Simulation summary

K2Cd in No. 191; SCAN+rVV10; calculated bandgap energy 0.00 eV
D022 TaPd3 in I4/mmm; PET-OMAD-S (machine-learned potential); mean atomic volume 14.9 Å3/atom; vs experiment: volume = 15.01 Å³/atom (diffraction)
gamma-MoC in P-6m2; vdW-DF-cx; elastic stiffness c13 174.8 GPa; elastic stiffness c33 876.3 GPa; elastic stiffness c44 270.7 GPa; Hill-averaged Poisson ratio 0.221; polycrystalline P-wave velocity 8.949 km s⁻¹; transverse sound velocity vt of the polycrystalline aggregate 5.355 km s⁻¹; vs experiment: MoC (hexagonal): Poisson's ratio = 0.204
Ca3Ga4Si2 in No. 12; DFT (PBEsol); E_f -0.49 eV/atom
LaLuK2F8 in P4/mmm; r2SCANh; calculated bandgap energy 8.09 eV
Na2CoF2Cl2 in No. 12, up-up-down-down spin configuration; HSE06 hybrid DFT; highest spin moment of any atom 2.708 μB; E − E(parallel-spin start) -0.139 meV per Co atom
RuIrNi2Al4 in No. 25, (001) in-plane biaxial strain of +0.75%; r2SCAN meta-GGA (remark: doubtful: the k-mesh, or the interpolation on it, may be too coarse); DOS near EF (about ±0.2 eV) 0.412 states/eV per atom
W4Cr3 in No. 166; r2SCAN meta-GGA; DOS near EF (about ±0.2 eV) 0.562 states/eV per atom
Ga3PAs2 in No. 71; HSE06 hybrid DFT; DOS near EF (about ±0.2 eV) 0.457 states/eV per atom
La2NiP in No. 62; DFT-LDA (remark: doubtful: it includes the strain energy of another functional's geometry); E_f -0.92 eV/atom
KLaSiSe2S2 in No. 4; HSEsol; calculated smallest valence-to-conduction band gap at the same k-point 3.429 eV
Hf2Ni4ZnAl in No. 164; DFT (PBEsol); elastic stiffness c33 265.3 GPa; elastic stiffness c44 62.96 GPa; Hill-averaged Poisson ratio 0.332; polycrystalline P-wave velocity 4.998 km s⁻¹; transverse sound velocity vt of the polycrystalline aggregate 2.508 km s⁻¹; Debye temperature (elastic) 347.9 K
Ti4MoSi3 in No. 65, at p = 4 GPa; rMS-RPBEl; DOS near EF (about ±0.2 eV) 0.824 states/eV per atom
Cs2AgRhF6 in No. 225; PET-MAD-S 1.6 (machine-learned potential); mean atomic volume 17.4 Å3/atom
Ge4SnSTe2Se2 in No. 12; HSE06 hybrid DFT (remark: doubtful: it includes the strain energy of another functional's geometry); E_f -0.10 eV/atom
ScTaCo4Ga2 in No. 187; DFT (PBEsol); DOS near EF (about ±0.2 eV) 0.986 states/eV per atom; spin polarization near EF -17.56 %; highest spin moment of any atom 0.323 μB